First-principles data

O4SiSn (Cmmm, #65) by SevenNet-l3i5 (machine-learned potential) → cell volume per atom 10.1 Å3/atom
Ba2O6SSe (Pm, #6) by MACE-MPA-0+D3(BJ) (machine-learned potential) → cell volume per atom 17.2 Å3/atom
AlMnNi2 (P4/mmm, #123) by GGA-PBEsol → cell volume per atom 11.7 Å3/atom
SiSn (Imm2, #44) by GFN1-xTB (tight binding) → cell volume per atom 27.0 Å3/atom
O3Te (R-3c, #167) by GGA-PBE → cell volume per atom 12.2 Å3/atom; vs measured: volume = 11.35 Å³/atom (diffraction)
Ge2O6Ti (C2, #5) by MACE-MPA-0 (machine-learned potential) → cell volume per atom 16.3 Å3/atom
AlIn4P4Sb (I-4, #82) by PBE+D3(BJ) → cell volume per atom 25.9 Å3/atom
Ti2Ag (I4/mmm) by DFT-LDA → cell volume per atom 16.0 Å3/atom
InGaSSe (P3m1) by PBE+D3(BJ) → cell volume per atom 25.3 Å3/atom
AsCoCuSb (P3m1, #156) by MACE-MPA-0 (machine-learned potential) → cell volume per atom 16.5 Å3/atom
AsIn2Sb (P3m1, #156) by GGA-PBE → cell volume per atom 33.0 Å3/atom
HgNa2Sn (F-43m, #216) by GGA-PBE → cell volume per atom 25.0 Å3/atom